Computed values

| Crystal | Space group | Case | lab value | Method | Remark | Result |
|---|---|---|---|---|---|---|
| Ti2NbGe6 | C222 | -2% biaxial strain in the (010) plane | - | TPSS | - | volume 15.4 Å³ per atom |
| hexagonal WO3 | P6/mmm | - | WO3 (phase not stated): Debye temperature 380 K (1 to 55 K, calorimetric, heat capacity) | revPBE | - | transverse sound velocity vt of the polycrystalline aggregate 4.237 km/s; θD^el 560.2 K |
| CSi3 | P-4m2 | at 9 GPa | - | Tersoff (force field) | - | volume 13.6 Å³ per atom |
| Hg3SSe2 | I-4m2 | - | - | r2SCAN meta-GGA | - | GH 13.43 GPa; aggregate Young's modulus Y (VRH) 37.11 GPa; second-order elastic constant C11 76.11 GPa; second-order elastic constant C12 33.59 GPa; second-order elastic constant C13 47.44 GPa; second-order elastic constant C33 61.26 GPa |
| ordered HfS1.5Se0.5 | P3m1 | - | - | PET-OMat-S+D3(BJ) (machine-learned potential) | - | GH 28.85 GPa; aggregate Young's modulus Y (VRH) 70.37 GPa; second-order elastic constant C11 135.1 GPa; second-order elastic constant C12 29.52 GPa; second-order elastic constant C13 11.36 GPa; second-order elastic constant C33 50.25 GPa |
| CdZnSeTe | P3m1 | -1.5% uniaxial strain along [1-100] | - | PET-MAD-S 1.6 (machine-learned potential) | - | energy relative to the unstrained structure 1.159 meV atom⁻¹; σ (uniaxial, tension positive) -0.833 GPa |
| 1T-TiSe2 | - | at 1.5 GPa | - | PBE+D3(BJ) | - | N(E) within ~0.2 eV of EF 0.315 states/eV per atom; Fermi velocity averaged over the Fermi surface 4.418 10⁵ m/s |
| Cd3HgZnTe5 | Cm | - | - | DFT (PBEsol) | - | unit-cell parameter a 23.54 Å; unit cell dimension b 4.526 Å; unit-cell edge length c 6.413 Å; theoretical density 6.270 g/cc; avg. NN distance rNN 2.738 Å; angle β between the conventional lattice vectors a and c 105.8 degrees |
| ordered Sn0.1Si0.4Ge0.5 | Cm | -1.5% uniaxial strain along [010] | - | GFN1-xTB (tight binding) | - | calculated Eg 0.26 eV |
| MgGeN2 | P3m1 | +1% biaxial strain in the (0001) plane | - | PBE+D3(BJ) | - | volume 12.2 Å³ per atom |
| cubic CsCdCl3 | Pm-3m | +2% biaxial strain in the (001) plane | unstrained CsCdCl3 (P63/mmc): optical gap 4.75 eV (optical absorption) | PW91 | - | calculated minimum direct band gap 2.257 eV |
| ordered Sc0.8In0.2N | R-3m | - | - | DFT-LDA | - | calculated minimum direct band gap 1.290 eV |
| BaSrTi2O6 | Amm2 | +2% biaxial strain in the (001) plane | - | rigid-ion Morse (force field) | doubtful | energy relative to the unstrained structure 10.36 meV atom⁻¹; direction-averaged in-plane stress σip (positive for tension) 6.464 GPa |
| Mg2SnSiO6 | R3 | - | - | DFT (PBE) | doubtful | direction-averaged hole mass mh (harmonic mean) 2.101 m_0 |
| La2LuAlO6 | C2/m | -1.6% uniaxial strain along [001] | - | HSE06@PBE | - | calculated minimum direct band gap 6.245 eV |
| orthorhombic Co2P | - | +2.4% biaxial strain in the (100) plane, other dimensions held | - | DFT (PBEsol) | - | calculated Eg 0.00 eV |
| CdS | P-6m2 | - | - | PBE+D3(BJ) | - | E − EWZ 268.4 meV atom⁻¹ |
| YGaN2 | R-3m | on the lattice of ScGaN2 | - | GW (G₀W₀@PBE) | - | calculated Eg 1.91 eV |
| alpha-MgH2 | P42/mnm | at 16 GPa | - | vdW-DF-C09 | - | conduction-band effective mass 0.60 m_0 |
| Ba2NiWS6 | Fm-3m | - | - | DFT (PBEsol) | - | N(E) within ~0.2 eV of EF 0.396 states/eV per atom |
| Ba2PbSnO6 | P4/mmm | - | - | MACE-MPA-0 (machine-learned potential) | - | GH 65.27 GPa; aggregate Young's modulus Y (VRH) 164.3 GPa; second-order elastic constant C11 214.5 GPa; second-order elastic constant C12 66.39 GPa; second-order elastic constant C13 61.43 GPa; second-order elastic constant C33 212.1 GPa |
| double perovskite Cs2AgInBr6 | Fm-3m | - | - | r2SCAN meta-GGA | - | heat of formation -1.49 eV atom⁻¹ |
| CdCu3S4 | P4mm | - | - | r2SCAN meta-GGA | - | N(E) within ~0.2 eV of EF 0.296 states/eV per atom |
| AgI | F-43m | +3% biaxial strain in the (001) plane | unstrained AgI (zincblende, F-43m): band gap 2.8 eV | GW (G₀W₀@PBE) | - | calculated Eg 2.27 eV |